trigonal Nb2TiC3 (space group P-3m1); PET-MAD-S 1.6 (machine-learned potential); shear modulus (Hill average) 163.2 GPa; Young's modulus (Hill average) 399.2 GPa; elastic constant C11 450.8 GPa; elastic constant C12 120.4 GPa; elastic constant C13 152.8 GPa; elastic constant C33 408.0 GPa
hexagonal SnRbAs (space group P6_3mc); DFT (LDA); volume 31.4 Å³/atom
cubic AlTi3C (space group Pm-3m), (001) biaxial strain, ε∥ = -2.25%, ε⊥ = 0; DFT-r2SCAN; density of states within about 0.2 eV of the Fermi level 0.544 states/eV per atom; Drude plasma energy (mean over directions) 3.280 eV; Drude plasma energy (in the basal plane) 3.164 eV; Drude plasma energy (along c) 3.501 eV; resistivity times mean free path, ρλ (mean over directions) 15.61 10⁻¹⁶ Ω m²; resistivity times mean free path, ρλ (in the basal plane) 16.66 10⁻¹⁶ Ω m²
orthorhombic RuSe2 (space group Pnnm), in the unit cell of FeSe2; DFT-PBEsol; calculated smallest direct gap 1.170 eV
cubic TaTl3Se4 (space group I-43m); r2SCAN+rVV10; volume 30.7 Å³/atom
antifluorite Li2Se (space group Fm-3m), [001] axis strained uniaxially by +1.6%; DFT-PBEsol; calculated band gap 2.77 eV
AlN, [1-100] axis strained uniaxially by +1.2%; DFT-PBEsol; shear modulus (Hill average) 118.6 GPa; Young's modulus (Hill average) 296.3 GPa; energy relative to the unstrained cell 1.459 meV/atom; uniaxial stress, positive in tension 3.787 GPa; Poisson's ratio (Hill average) 0.249; vs measured: unstrained AlN (P63mc): shear modulus 127 GPa (ceramic); unstrained AlN (hexagonal, P63mc): Young's modulus 308 GPa (ceramic), Poisson's ratio 0.25 (ceramic)
trigonal BV2 (space group P-3m1); DFT-PBEsol; density of states within about 0.2 eV of the Fermi level 0.761 states/eV per atom; mean Fermi velocity 3.116 10⁵ m/s; Drude plasma energy (mean over directions) 4.452 eV; Drude plasma energy (in the basal plane) 4.901 eV; Drude plasma energy (along c) 3.379 eV; resistivity times mean free path, ρλ (mean over directions) 8.615 10⁻¹⁶ Ω m²
Cu3Au-type Au3Li; DFT-PBEsol; lattice constant a 3.982 Å; density 15.72 g/cm³; mean distance to the nearest neighbour 2.816 Å; vs measured: a = 3.973 Å (diffraction)
cubic Al3Mo (space group Pm-3m); DFT-PBEsol; volume 14.9 Å³/atom; vs measured: Al3Mo (Cm): volume 15.11 Å³/atom (diffraction)
tetragonal TiSi2C3 (space group I-4m2), (001) biaxial strain, ε = +2%; DFT-PBE; volume 11.7 Å³/atom
trigonal Al2BAs3 (space group P3m1); DFT (LDA); calculated smallest direct gap 0.496 eV
rhombohedral WVCO (space group R3m); DFT-PBEsol; volume 10.2 Å³/atom
tetragonal SnTiC2 (space group P-4m2); DFT-PBEsol; bulk modulus 149 GPa
PbTe (space group P-6m2); DFT-PBE; formation energy -0.28 eV/atom; vs measured: PbTe (altaite, Fm-3m): formation enthalpy -68.6 kJ/mol (298.15 K)
Nb; revPBE; density of states within about 0.2 eV of the Fermi level 1.483 states/eV per atom; mean Fermi velocity 5.720 10⁵ m/s